1. tetragonal BaBiSe2F [P4/nmm]: r²SCAN effective mass of electrons 0.16 m_0
2. Hf6Bi2As [P-62m]: HSE mean density of states in a window of roughly ±0.2 eV centred on EF 0.474 states/eV per atom
3. Ca2ZnSn [Fm-3m]: AM05 volume per atom 26 Å^3/atom
4. monoclinic CaAgAsS4 [C2]: GGA-PBEsol hole effective mass (harmonic mean over directions) 1.809 m_0
5. hexagonal La3Pt2CuIn3 [P-62m]: SevenNet-l3i5 (machine-learned potential) VRH shear modulus G 18.58 GPa, E_Hill 51.64 GPa, elastic stiffness c11 104.0 GPa, elastic stiffness c12 66.43 GPa, elastic stiffness c13 68.13 GPa, elastic stiffness c33 89.57 GPa
6. monoclinic Mo4Ru6CoNi [Cm], -1.5% uniaxial strain parallel to [001]: GGA-PBEsol mean density of states in a window of roughly ±0.4 eV centred on EF 1.024 states/eV per atom, strain-induced change in total energy 3.156 meV per atom, tension-positive uniaxial stress -4.849 GPa
7. triclinic LaNa2BiS4 [P-1], -1% uniaxial strain parallel to [001]: r²SCAN hole effective mass (harmonic mean over directions) 0.970 m_0, strain-induced change in total energy 0.510 meV per atom, tension-positive uniaxial stress -0.639 GPa
8. trigonal Al4P2AsSb [P3m1]: PET-OMat-S (machine-learned potential) incompressibility 66 GPa
9. tetragonal Au2ZnSnS4 [I-42m]: AK13 calculated band gap 0.3 eV
10. BaYRe4P4 [P4/mmm], at 3 GPa: r²SCAN incompressibility 131 GPa
11. orthorhombic pentafluorophenylsilver [Cmcm]: r²SCAN+D3(BJ) volume per atom 13 Å^3/atom [measured: volume 13.15 Å³/atom (173 K, diffraction)]
12. rhombohedral SiBiSe3 [R-3]: PBEsol+D3 effective mass of electrons 0.16 m_0
13. tetragonal nickel indium sulfide [I-4]: HSE max. atomic spin moment ms 1.482 μB
14. orthorhombic WAlO4 [Cmmm], -1.5% uniaxial strain parallel to [010]: LDA mean density of states in a window of roughly ±0.2 eV centred on EF 0.215 states/eV per atom
15. orthorhombic YLuAu6 [Pmm2], +1.5% uniaxial deformation along [001], cell otherwise fixed: GGA-PBEsol mean density of states in a window of roughly ±0.2 eV centred on EF 0.328 states/eV per atom, strain-induced change in total energy 2.639 meV per atom, tension-positive uniaxial stress 2.960 GPa
16. SiH3Br [Cmc21]: LDA calculated minimum direct band gap 4.289 eV